Calculated properties

Mo3WSe4Te4 (P3m1, No. 156) was studied in r²SCAN+D3(BJ) (remark: without LO-TO splitting), where its top zone-centre optical mode equals 344 cm⁻¹.
GaGeP (P3m1, No. 156) was studied in DFT-HSE06, where its volume per atom equals 21.3 Å^3/atom.
rock-salt CaO (Fm-3m) was studied in r²SCAN+D4, where its average high-frequency dielectric constant equals 3.525, its orientationally averaged refractive index in the long-wavelength limit equals 1.877 and its double refraction (ne − no) equals 0.000. When CaO (Fm-3m) is measured, the electronic permittivity is 3.28 (NaCl type) and the refractive index is 1.846 (lime, rock-salt, at 530 nm).
Within DFT-r2SCAN, Ga2B3P5 (Imm2) is found to have an electron effective mass of 0.31 m_0.
Within WC, wurtzite BeO (+1% (10-10) biaxial strain) is found to have a volume per atom of 7.0 Å^3/atom. When unstrained BeO (P63mc) is measured, the volume is 6.90 Å³/atom (diffraction).
Within vdW-DF3-opt2, Mg2SCl2 (P-3m1) is found to have a harmonic average of the effective mass of holes over crystal directions of 0.669 m_0.
AlIrHfMg (F-43m, No. 216) was studied in r²SCAN+D3(BJ)-ATM, where its volume per atom equals 16.1 Å^3/atom.
MoPt (Pmma) (+0.5% uniaxial strain along [001]) was studied in DFT-PBEsol, where its min. optical phonon freq. at Γ (imag. as negative) equals 96.28 cm⁻¹.